trigonal MnIrBr6 (P-31m, trigonal) by HSE06 hybrid DFT => maximum absolute local magnetic moment on Mn (atomic-sphere integration) 4.42 μB, maximum absolute local magnetic moment on Ir (atomic-sphere integration) 0.46 μB
monoclinic KCeBr3 (C2/m, monoclinic) by HSE06 hybrid DFT => maximum absolute local magnetic moment on Ce (atomic-sphere integration) 1.35 μB
Ca2AlMoO6 (P21/c) by HSE06 hybrid DFT => maximum absolute local magnetic moment on Mo (atomic-sphere integration) 0.51 μB
trigonal Sr3Fe2MoO9 (P-3m1, trigonal) by HSE06 hybrid DFT => maximum absolute local magnetic moment on Fe (atomic-sphere integration) 3.90 μB
o-thulium manganite by HSE06 hybrid DFT (remark: 4f moments left out) => maximum absolute local magnetic moment on Mn (atomic-sphere integration) 3.32 μB [experiment: ordered moment 3.75 μB (orthorhombic perovskite, for Mn, 2 K, neutron powder diffraction)]
monoclinic Ag2ZrF7 (C2/c, monoclinic) by HSE06 hybrid DFT => maximum absolute local magnetic moment on Ag (atomic-sphere integration) 0.32 μB, maximum absolute local magnetic moment on F (atomic-sphere integration) 0.18 μB
triclinic Zn2MnSbO6 (P1, triclinic) by HSE06 hybrid DFT => maximum absolute local magnetic moment on Mn (atomic-sphere integration) 3.33 μB
monoclinic Rb2TlPbF6 (C2, monoclinic) by HSE06 hybrid DFT => maximum absolute local magnetic moment on Tl (atomic-sphere integration) 0.23 μB
orthorhombic YbRhO3 (Cmcm, orthorhombic) by HSE06 hybrid DFT => maximum absolute local magnetic moment on Yb (atomic-sphere integration) 0.98 μB
monoclinic Ca11Mn2N10 (Cm, monoclinic) by HSE06 hybrid DFT => maximum absolute local magnetic moment on Mn (atomic-sphere integration) 0.89 μB, maximum absolute local magnetic moment on N (atomic-sphere integration) 0.12 μB
monoclinic Ag2CrF7 (C2/c, monoclinic) by HSE06 hybrid DFT => maximum absolute local magnetic moment on Cr (atomic-sphere integration) 1.72 μB, maximum absolute local magnetic moment on Ag (atomic-sphere integration) 0.34 μB, maximum absolute local magnetic moment on F (atomic-sphere integration) 0.16 μB
α-VO(TeO3) by HSE06 hybrid DFT => maximum absolute local magnetic moment on V (atomic-sphere integration) 0.75 μB